Computed values

compound  space group  case  functional  remark  result  measured
GdGaCl  R-3m  -  r2SCAN+rVV10  -  incompressibility 38 GPa  -
ScNi3Zn9  C2/m  (010) surface, no spin  DFT (r2SCAN)  -  surface energy per unit area 1.51 J/m^2  -
monoclinic BeSiAsP  Cc, No. 9  temperature: 300  hybrid DFT (HSE06)  -  HSE06 lattice thermal conductivity κ$_{lat}$ in the c direction at 300 K from the phonon Boltzmann equation 88.21 W m⁻¹ K⁻¹  -
tetragonal HfScN$_{2}$  I4$_{1}$/amd, No. 141  -  r2SCAN, from the optical spectrum  -  free-carrier plasma frequency ω$_{p}$ 6.78 eV  -
hexagonal TiLuB$_{4}$  P6/mmm, No. 191  -  DFT (r2SCAN)  -  incompressibility 217 GPa  -
triclinic Li$_{4}$Fe(As$_{3}$O$_{9}$)$_{2}$·4H$_{2}$O  P$\bar{1}$, No. 2  -  r2SCAN+U  without scattering by spins  lattice thermal conductivity along the a axis at 300 K from the Boltzmann transport equation with r2SCAN+U 1.19 W m⁻¹ K⁻¹; b-axis lattice thermal conductivity κ$_{l}$ at T = 300 K from Boltzmann transport theory at the r²SCAN+U level 1.32 W m⁻¹ K⁻¹; phonon thermal conductivity in the c direction at 300 K from the BTE with r2SCAN+U force constants 1.22 W m⁻¹ K⁻¹; lattice thermal conductivity along the most conductive direction at 300 K (BTE, r2SCAN+U) 1.42 W m⁻¹ K⁻¹; average lattice thermal conductivity of the isotopically pure crystal at 300 K (BTE, r2SCAN+U) 1.26 W m⁻¹ K⁻¹  -
trigonal In$_{2}$Li$_{7}$  P$\bar{3}$m1, No. 164  -  DFT (r2SCAN)  -  intrinsic resistivity at 300 K 21.7 micro-ohm cm  -
(114) tetragonal Fe$_{2}$ZnCu$_{6}$Ge$_{3}$S$_{12}$ surface  I$\bar{4}$, No. 82  -  DFT (r2SCAN)  may be polar  surface energy per unit area 0.57 J/m^2  -
orthorhombic MgBa$_{4}$Si$_{2}$N$_{6}$  Fddd, No. 70  -  DFT (r2SCAN)  -  E$_{f}$ -1.15 eV atom⁻¹  -
monoclinic Au$_{4}$Ca$_{5}$  P2$_{1}$/c, No. 14  -  r2SCAN+rVV10  -  crystal density 7.09 g/cc; energy above the convex hull of competing phases 0 meV per atom; cohesive energy 3.68 eV atom⁻¹; DOS(E$_{F}$) 0.49 per eV per atom  -
Ruddlesden–Popper Ti$_{3}$Sr$_{4}$O$_{10}$  -  -  r2SCAN+U+rVV10  -  E$_{f}$ -3.45 eV atom⁻¹  -
HfSnSi4O12  C2/c  -  DFT (r2SCAN)  -  static ε$_{r}$ 7.0  -
orthorhombic Al$_{2}$Sr$_{3}$As$_{4}$  Pnma, No. 62  -  HSEsol  -  E$_{f}$ -1.11 eV atom⁻¹  -
(111) tetragonal Mo$_{2}$Si surface  I4/mcm, No. 140  -  DFT (r2SCAN)  -  work function Φ 4.28 eV  -
hexagonal Hf$_{3}$Se$_{2}$  P6$_{3}$/mmc, No. 194  -  r2SCAN+rVV10, harmonic  -  r2SCAN frequency of the lowest optical mode at Γ (negative values denote imaginary frequencies) 52 cm-1; highest optical phonon frequency at the Gamma point calculated with r2SCAN without LO/TO splitting 223 cm-1; softest cell-doubling zone-boundary phonon in r2SCAN (imaginary frequencies given as negative) 27 cm-1; frequency of the most unstable phonon mode in r2SCAN with van der Waals corrections (negative, or 0 if none is unstable) 0 cm-1; highest lattice vibrational frequency from the r2SCAN meta-GGA 238 cm-1; first moment of the normalized r2SCAN phonon density of states 154 cm-1  -
monoclinic ZnHg$_{2}$Se$_{3}$  Cc, No. 9  -  r2SCAN+rVV10  -  incompressibility 58 GPa  -
NdSeF  P4/nmm  -  r2SCAN+D4  4f moments left out  net magnetic moment μ 0.00 μB/atom  -
Ca5ZnO6  C2/m  -  DFT (r2SCAN)  -  E$_{f}$ -2.91 eV atom⁻¹  -
monoclinic Ga$_{2}$O$_{3}$  -  -  r2SCAN0  -  high-frequency dielectric constant ε$_{∞}$ 3.42; lowest zone-center optical phonon frequency 116 cm-1; frequency of the highest optical mode at the Γ point (LO–TO splitting included) 828 cm-1  electronic permittivity = 3.53 (β)
tetragonal Pd$_{2}$Si  I4/mmm, No. 139  -  DFT (r2SCAN)  -  volume 15.3 Å3/atom  Pd2Si (P-62m): volume = 13.94 Å³/atom (diffraction)
Li3Mn2Cl8  P2/c  temperature: 300  Boltzmann equation in r2SCAN+U+rVV10  without scattering by spins  average lattice thermal conductivity at 300 K (dispersion-corrected r2SCAN+U) 1.24 W m⁻¹ K⁻¹; minimum over directions of the lattice thermal conductivity κ$_{l}$ at 300 K from Boltzmann transport using r2SCAN with a Hubbard U correction 0.72 W m⁻¹ K⁻¹; ratio of maximum to minimum directional lattice thermal conductivity at 300 K from the Boltzmann transport equation with r2SCAN+U 2.36  -
monoclinic V$_{4}$Sr$_{4}$O$_{11}$  Pm, No. 6  -  HSE06, on the structure from r2SCAN+U  -  high-frequency dielectric constant ε$_{∞}$ 5.61  -
hexagonal Ru$_{7}$Mo  P$\bar{6}$m2, No. 187  -  DFT (r2SCAN)  -  net magnetic moment μ 0.00 μB/atom  -
rhombohedral Mo$_{2}$Ba$_{3}$O$_{9}$  R$\bar{3}$c, No. 167  -  strained cells' levels (r2SCAN, without spin-orbit coupling)  -  deformation potential constant E$_{1}$ for electrons 1.2 eV  -
InAl2P3  Cc  -  DFT (r2SCAN)  -  ε$_{∞}$ (r2SCAN) 7.99  -
orthorhombic HfSc$_{4}$N$_{5}$  Immm, No. 71  -  DFT (r2SCAN)  -  current spin polarization (I$_{maj}$ − I$_{min}$)/(I$_{maj}$ + I$_{min}$) 0.00 %; smallest unscreened plasma frequency for any polarisation direction 4.02 eV; largest plasma energy ħω_p along any direction 4.72 eV; electron mean free path–resistivity product λρ_0 20.7 10⁻¹⁶ Ω m²; best-axis resistivity scaling figure of merit ρ$_{0}$ × λ 18.0 10⁻¹⁶ Ω m²; resistivity scaling figure of merit ρ$_{0}$ × λ (worst axis) 25.9 10⁻¹⁶ Ω m²  -
tetragonal InTh$_{2}$  I4/mcm, No. 140  -  the Boltzmann equation for a metal (r2SCAN, scaled by Ziman's formula, with PBEsol's spin-orbit correction)  -  phonon-limited resistivity at 77 K from the Ziman formula (r2SCAN, including any spin-orbit correction) 12.26 micro-ohm cm  -
monoclinic V$_{5}$Te$_{8}$  C2/m, No. 12  -  r2SCAN+rVV10  -  avg. imaginary dielectric constant from band-to-band transitions (800–2500 nm) 12.8; ⟨σ$_{abs}$⟩/V over the 700–1350 nm band for a small sphere in H₂O 4.5 μm² per μm³; ⟨σ$_{abs}$⟩/V over the 400–700 nm band for a small sphere in H₂O 11.2 μm² per μm³  -
tetragonal Ti$_{4}$CO  I$\bar{4}$m2, No. 119  spin-orbit: if heavy  anisotropic Eliashberg theory in r2SCAN  -  r2SCAN superconducting critical temperature from the anisotropic Eliashberg equations with any spin–orbit coupling (SOC) correction applied 1.7 K  -
tetragonal CdAg$_{2}$O$_{4}$  I4$_{1}$/amd, No. 141  -  HSE06, on the structure from r2SCANh  -  high-frequency dielectric constant (HSE06) 5.67  -
RhAuSn2  P-3m1  start: PBEsol  G0W0@PBEsol  -  electron lifetime at 2 eV (G0W0 on PBEsol) 8.9 fs; electron λ$_{inel}$ (2 eV, G₀W₀ on PBEsol) 7.8 nm; τ$_{h}$ at 2 eV (G₀W₀, PBEsol starting point) 6.7 fs; hole IMFP at 2 eV from PBEsol-based G0W0 1.6 nm; electron λ$_{inel}$ (5 eV, G₀W₀ on PBEsol) 2.3 nm  -
orthorhombic GaPd$_{3}$Nd$_{4}$  Pmm2, No. 25  -  DFT (r2SCAN)  4f moments left out  net magnetic moment μ 0.00 μB/atom  -